{"formula": "zinc-blende BN", "case": "ISPIN = 1", "xc": "HSE06", "calculated minimum vertical gap between the valence and conduction bands [eV]": 10.65, "crystallographic density D_x [g/cm3]": 3.54, "measured": "BN (hexagonal (layered), P63/mmc): smallest direct gap = 6.42 eV (film, 300 K, photocurrent excitation spectroscopy); BN (zincblende, F-43m): density = 3.49 g/cm³ (ceramic, sintered compact)"}
{"formula": "Ta4C3P", "sg": "P63/mmc, #194", "xc": "r2SCAN+rVV10", "incompressibility [GPa]": 300}
{"formula": "B-Nb2O5", "sg": "C2/c", "xc": "HSE06", "calculated VBM–CBM gap [eV]": 4.11, "measured": "Nb2O5 (U3O8 type): band gap = 3.3 eV"}
{"formula": "Li2Ca3NiO6", "sg": "C2/m, #12", "xc": "r2SCAN", "ΔE_f [eV/atom]": -2.24}